Calculated properties

## α-GeTe in R3m, neutral Ge-on-Te antisite, under +1% of biaxial strain in the (0001) plane, 32-atom cell
PBEsol results
mean outward relaxation of the nearest neighbours around the defect: -0.209 Å
largest host-atom relaxation distance: 0.316 Å

## BrCsF(110) surface in I4/mmm, 12.1 Å thick layer
LDA results
remark: doubtful: it includes the strain energy of another functional's geometry
surface energy per unit area: 0.17 J m⁻²

## Au
r2SCAN+rVV10 results
volume: 17.2 Å^3/atom
expt.: volume 16.96 Å³/atom (diffraction)

## alpha-CdO4S(100) surface, 9.8 Å thick layer
PBEsol results
mean nearest-neighbor separation: 1.609 Å
height difference between the highest and lowest nuclei in the film: 8.883 Å
shortest nearest-neighbor distance: 1.472 Å

## bismuth silicide (BiSi3) in Im-3m
r2SCAN results
N(E) within ~0.4 eV of E_F: 0.472 states/eV per atom
alloy formation energy referenced to the Pm-3m phases of silicon and bismuth: 306.3 meV/atom

## intermetallic AgAl3 in P-1, Al_Ag[0] center, 32-atom host supercell
PBE results
mean outward relaxation of the nearest neighbours around the defect: -0.011 Å
largest host-atom relaxation distance: 0.050 Å

## Ge3Si2Sn in P3m1, Bi_Si center (site 2 of 2), substitution level 1/8
vdW-DF2 results
N(E) within ~0.4 eV of E_F: 0.143 states/eV per atom

## lanthanum scandium bismuth oxide (LaSc2BiO6) in R3
SevenNet-l3i5 (machine-learned potential) results
arithmetic mean of the Voigt and Reuss shear moduli: 58.09 GPa
E_VRH: 149.0 GPa
second-order elastic constant C11: 231.8 GPa
second-order elastic constant C12: 111.3 GPa
second-order elastic constant C13: 65.29 GPa
second-order elastic constant C33: 135.8 GPa

## CdCu4MgSe8Si2 in Pm
PBEsol results
formation energy from the elements: -0.44 eV per atom

## copper aluminum gallium sulfide (Cu2AlGaS4) in I-4
r2SCAN results
⟨ε_∞⟩: 6.650
directionally averaged long-wavelength refractive index: 2.579

## GeN8Si5 in I-4, O_N center (next to 1 Ge and 2 Si), substitution level 1/16
PBEsol results
theoretical largest energy gap near the Fermi level: 1.518 eV
theoretical energy of the lowest unoccupied state relative to the highest occupied state: 0.062 eV

## cesium yttrium cadmium telluride (CsYCdTe3) in Cmcm
PBE results
mass density: 5.071 g cm⁻³
mean nearest-neighbor separation: 3.069 Å
lattice constant a: 4.550 Å
cell parameter along the b axis: 17.36 Å
lattice parameter c: 11.89 Å
average distance d_avg from Te to the 3 nearest atoms: 3.012 Å

## intermetallic CoCu(100) surface in C2/m, 12.3 Å thick layer
PBE results
E_vac − E_F: 4.83 eV

## lanthanum lutetium rhodium boride (LaLuRh6B4) in P6/mmm
optB88-vdW results
remark: doubtful: it includes the strain energy of another functional's geometry
ΔH_mix relative to LaRh3B2 (P6/mmm) and LuRh3B2 (P6/mmm): 7.413 meV/atom

## lithium phosphide (LiP5) in Pna2_1
PBEsol results
remark: doubtful: it includes the strain energy of another functional's geometry
formation energy from the elements: -0.21 eV per atom

## O7ScSi2Y in C2, V_O[0] center (site 2 of 4), 33-atom host supercell
r2SCAN results
theoretical largest energy gap near the Fermi level: 3.200 eV
theoretical energy of the lowest unoccupied state relative to the highest occupied state: 3.200 eV

## niobium tungsten molybdenum sulfide (NbWMo2S8) in P3m1, W_Mo[0] center (site 2 of 2), 36-atom host supercell
rev-vdW-DF2 results
remark: doubtful
N(E) within ~0.4 eV of E_F: 0.188 states/eV per atom

## δ-GaSe in P6_3mc, 2D slab, 2-layer
HSE06@PBE results
theoretical lowest direct bandgap: 2.382 eV
expt.: GaSe (P63mc): band gap 2.3 eV (film, 3 layers, 77 K, scanning tunnelling spectroscopy)

## yttrium titanium nickel oxide (Y4Ti3NiO12) in P-1
r2SCAN+rVV10 results
remark: not the ground state
net magnetic moment μ: 0.15 Bohr magnetons per atom

## Al2BInP4 in P3m1, V_Al[0] center (site 2 of 2), 32-atom host supercell
HSE06 results
theoretical largest energy gap near the Fermi level: 0.336 eV
theoretical energy of the lowest unoccupied state relative to the highest occupied state: 0.000 eV

## Hf2GeSiO8 in I-4, neutral Hf vacancy (site 1 of 2), 24-atom cell, from the pure elements
MACE-MPA-0 (machine-learned potential) results
formation energy E_f: 16.75 eV

## In2S3 in R-3, (11-20) surface, 12.9 Å film
r2SCAN results
theoretical lowest direct bandgap: 1.555 eV
expt.: bulk In2S3 (β, tetragonal, spinel type, I41/amd): smallest direct gap 2.03 eV

## GeO4Si(100) surface in Pmn2_1, 4.2 Å thick layer
PET-MAD-S 1.6 (machine-learned potential) results
surface energy per unit area: 2.40 J m⁻²

## Ba2CdGe4SiSr in Cm
PET-MAD-S 1.6 (machine-learned potential) results
compression modulus: 43 GPa

## Al4O8Si in C2/m
RPBE results
m_e*: 0.41 m0

## Mg2NiZnSn2 in R3m, (11-20) surface, 4.4 Å film
LDA results
remark: doubtful: it includes the strain energy of another functional's geometry
surface energy per unit area: 1.10 J m⁻²

## W4SSe7 in Cm
r2SCAN+D3(BJ) results
volume: 20.3 Å^3/atom

## Ti2PdZn in P4mm
PBE results
remark: without LO-TO splitting
top zone-centre optical mode: 287 1/cm

## Th2S3-type O3Ti2
PBEsol results
formation energy from the elements: -3.05 eV per atom
expt.: O3Ti2 (β, R-3c): formation enthalpy -1520.9 kJ/mol (298 K)

## β-tin-type InSb in I-4m2, (100) surface, 17.4 Å film
PBE results
N(E) within ~0.2 eV of E_F: 0.434 states/eV per atom

## intermetallic AlCo(11-20) surface in P-6m2, 8.1 Å thick layer
MEAM (force field) results
surface energy per unit area: 1.97 J m⁻²

## Ba2RuNbO6 in P4/mmm
PBE results
N(E) within ~0.4 eV of E_F: 0.297 states/eV per atom
degree of spin polarisation around E_F: -23.53 %
largest on-site spin moment: 0.791 Bohr magnetons